Simulation summary

With PET-OMAD-S (machine-learned potential), we obtain for GaAl2N3 [P3m1] a direction-averaged lattice contribution to the thermal conductivity at 300 K of 129.6 W/mK, a lattice contribution to the thermal conductivity normal to the c axis at 300 K of 152.8 W/mK, a c-axis component of the lattice thermal conductivity tensor at 300 K of 83.24 W/mK and a directionally averaged lattice thermal conductivity at 300 K without isotope scattering of 136.5 W/mK.
Calculations on MgO [Fm-3m] (+3.6% biaxial strain in the (110) plane) with DFT (PBEsol) yield an average volume per atom of 9.9 Å³/atom. Measurements on unstrained MgO (Fm-3m) find a volume of 9.33 Å³/atom (298 K, diffraction).
With DFT (PBEsol), we obtain for tetragonal InRh2Sn [P4/mmm, no. 123] an incompressibility of 171 GPa.
With r2SCAN+D3(BJ), we obtain for monoclinic ClSbSe [C2/m, no. 12] (biaxial ε∥ = +3%, (100) plane) an average volume per atom of 28.5 Å³/atom.